{"compound": "PdGeSe4", "space_group": "P2/m", "method": "HSE06+D3(BJ)", "formation energy from the elements [eV/atom]": -0.3}
{"compound": "PbSi7C8", "space_group": "R3m, no. 160", "method": "DFT-HSE06", "remark": "doubtful: it includes the strain energy of another functional's geometry", "formation energy from the elements [eV/atom]": 0.0}
{"compound": "Au-Ag-Zn compound AuAgZn2", "space_group": "Fm-3m, no. 225", "method": "PET-OMat-S (machine-learned potential)", "formation energy from the elements [eV/atom]": -0.2}
{"compound": "cesium lead thallium chloride (CsPbTlCl6)", "space_group": "P312, no. 149", "method": "DFT-PBEsol", "formation energy from the elements [eV/atom]": -1.2}
{"compound": "MgTiO3", "space_group": "C2/m", "method": "DFT-r2SCAN", "formation energy from the elements [eV/atom]": -3.2, "measured": "MgTiO3 (R-3): formation enthalpy = -1570 kJ/mol (298 K, Kubaschewski's thermochemical tables)"}
{"compound": "CdSb2", "space_group": "Pna21", "method": "PBEsol+D3(BJ)", "remark": "doubtful: it includes the strain energy of another functional's geometry", "formation energy from the elements [eV/atom]": 0.2}
{"compound": "ordered Zr0.5Hf0.5Ru", "space_group": "P4/mmm, no. 123", "method": "optB86b-vdW", "formation energy from the elements [eV/atom]": -0.7}
{"compound": "rubidium vanadium chloride (RbVCl6)", "space_group": "C2/m, no. 12", "method": "PET-OMat-S (machine-learned potential)", "remark": "doubtful: it relaxed to a cell whose proportions differ from the given one's by over 8%", "formation energy from the elements [eV/atom]": -1.4}
{"compound": "Zn2CdO3", "space_group": "Cmc21", "method": "DFT-HSE06", "formation energy from the elements [eV/atom]": -1.4}
{"compound": "Sc2Au2CuAg", "space_group": "I4/mmm", "method": "DFT-PBEsol", "formation energy from the elements [eV/atom]": -0.6}
{"compound": "strontium orthogermanate (Sr2GeO4)", "space_group": "Fddd, no. 70", "method": "WC", "remark": "doubtful: it includes the strain energy of another functional's geometry", "formation energy from the elements [eV/atom]": -2.6}
{"compound": "TiPdPtTe3Se3", "space_group": "R3, no. 146", "method": "rVV10", "formation energy from the elements [eV/atom]": -0.4}
{"compound": "Rh-In compound Rh3In4", "space_group": "R-3m, no. 166", "method": "OFR2", "remark": "doubtful: it includes the strain energy of another functional's geometry", "formation energy from the elements [eV/atom]": -0.4}
{"compound": "tungsten telluride (W3Te)", "space_group": "Pm-3n, no. 223", "method": "DFT-PBEsol", "formation energy from the elements [eV/atom]": 0.8}
{"compound": "Ta6MoW3", "space_group": "Amm2", "method": "PET-MAD-S 1.6 (machine-learned potential)", "formation energy from the elements [eV/atom]": -0.1}
{"compound": "calcium nickel ruthenium silicide (CaNiRuSi2)", "space_group": "I-4m2, no. 119", "method": "WC", "remark": "doubtful: it includes the strain energy of another functional's geometry", "formation energy from the elements [eV/atom]": -0.7}
{"compound": "In6BiSbTe4", "space_group": "C2/m, no. 12", "method": "DFT-PBEsol", "formation energy from the elements [eV/atom]": -0.2}
{"compound": "Nb-Mn-Pd compound Nb3Mn2Pd", "space_group": "P4/mmm, no. 123", "method": "r²SCAN-L", "formation energy from the elements [eV/atom]": -0.1}
{"compound": "silver chloride (AgCl3)", "space_group": "R-3m, no. 166", "method": "DFT-PBEsol", "formation energy from the elements [eV/atom]": -0.3}
{"compound": "Ba-Tl-In-Bi compound Ba4Tl3InBi4", "space_group": "Cm, no. 8", "method": "optPBE-vdW", "formation energy from the elements [eV/atom]": -0.6}
{"compound": "Ta-Ni compound TaNi5", "space_group": "Cmmm, no. 65", "method": "MS-B86bl", "formation energy from the elements [eV/atom]": -0.2}
{"compound": "LaGaAsF", "space_group": "P4/nmm", "method": "r²SCAN+SOC", "remark": "doubtful: it includes the strain energy of another functional's geometry", "formation energy from the elements [eV/atom]": -1.9}
{"compound": "Ta2NbC2Si", "space_group": "I4mm", "method": "DFT-PBEsol", "formation energy from the elements [eV/atom]": -0.3}
{"compound": "Cu-Sn compound Cu5Sn", "space_group": "C2/m, no. 12", "method": "PET-OMat-S (machine-learned potential)", "formation energy from the elements [eV/atom]": 0.0}